Computed values

As measured, CdF2 (Fm-3m) has a volume of 13.03 Å³/atom (diffraction). When PbCl2-type cadmium(II) fluoride is calculated with DFT (r2SCAN), the volume per atom is 12 Å³ per atom. We ran GFN1-xTB (tight binding) on Ti5C2N3 [#71] and found that its volume per atom is 9 Å³ per atom. When In2Al6As7Sb [#156] is calculated with PET-OMat-S (machine-learned potential), the volume per atom is 26 Å³ per atom. We ran DFT (r2SCAN) on PtAuO2 [P2/m] and found that its volume per atom is 14 Å³ per atom. We ran PET-OMat-S (machine-learned potential) on SrNiCuAu [#6] ((100) in-plane biaxial strain of +1%) and found that its volume per atom is 21 Å³ per atom. When CaInZnSi2 [#119] is calculated with HISS, the volume per atom is 21 Å³ per atom. When TiWPtSi3 [Amm2] is calculated with DFT (PBEsol), the volume per atom is 14 Å³ per atom. When SnV2O6 [#15] is calculated with PET-OMat-S (machine-learned potential), the volume per atom is 12 Å³ per atom. In experiments on C5H14ClN3 (P21/c) at ambient pressure, the volume is 8.91 Å³/atom (120 K, diffraction). When C5H14ClN3 [#14] (6 GPa) is calculated with PET-OMAD-S+D3(BJ) (machine-learned potential), the volume per atom is 7 Å³ per atom. We ran MACE-MPA-0 (machine-learned potential) on SrMg2Ir4Si4 [I-42m] and found that its volume per atom is 18 Å³ per atom. We ran DFT (LDA) on KBaSb [F-43m] and found that its volume per atom is 43 Å³ per atom. When CH4N2Se [#18] is calculated with HSE06+D3, the volume per atom is 12 Å³ per atom.